Calculated properties

β-bismuth iron oxide in Pnma by hybrid DFT (HSE06) (remark: not the ground state) → largest spin moment on one atom 4.155 μB [observed: BiFeO3 (R3c): ordered moment 3.9 μB (for Fe, give or take 0.2, including the spin that spreads onto neighbouring oxygen, at 5 K, by inelastic neutron scattering, on a single crystal)]
K5CuSb2 in R-3m, Ag substituting for Cu, 1 in 4 by hybrid DFT (HSE06) (remark: doubtful: it includes the strain energy of another functional's geometry) → substitution energy -0.17 eV
monoclinic SnGeSb3O10 in C2 by DFT (r2SCAN) → mean distance from Sn to its 6 nearest neighbours 2.103 Å, mean distance from Ge to its 6 nearest neighbours 1.972 Å
orthorhombic CsLiFeS2 in Cmme by DFT (PBEsol) → net spin moment of the cell 24 μB, largest spin moment on one atom 3.190 μB
tetragonal Fr2AsOF5 in I4mm by DFT (PBEsol) (remark: without LO-TO splitting) → top optical phonon 840 cm⁻¹
monoclinic FeNiSe4 in P21/c, (001) surface, 11.5 Å film by DFT (PBEsol) → surface energy 0.61 J/m²
trigonal AlSnO3 in P-31m by hybrid DFT (HSE06) → calculated widest gap near the Fermi level 3.486 eV, calculated gap between filled and empty levels 3.486 eV
orthorhombic LaIr2SiGe in I212121 by DFT (PBEsol) → volume 17.8 Å³ per atom
triclinic YHf2Zr3N6 in P-1, neutral native N interstitial, 36-atom cell, from the pure elements by MACE-MPA-0 (machine-learned potential) → defect formation energy 2.48 eV
trigonal La2Pt3PdSn2 in P3m1, neutral La vacancy defect (8-fold site), 32-atom cell, from the pure elements by rSCAN (remark: doubtful: it includes the strain energy of another functional's geometry) → defect formation energy 4.19 eV
cubic SrMgLaIn in F-43m, (110) surface, 5.6 Å film by DFT (r2SCAN) → work function 2.68 eV
TaW2Mo in Immm by OFR2 → density of states within about 0.2 eV of the Fermi level 0.409 states/eV per atom, mean Fermi velocity 7.535 10⁵ m/s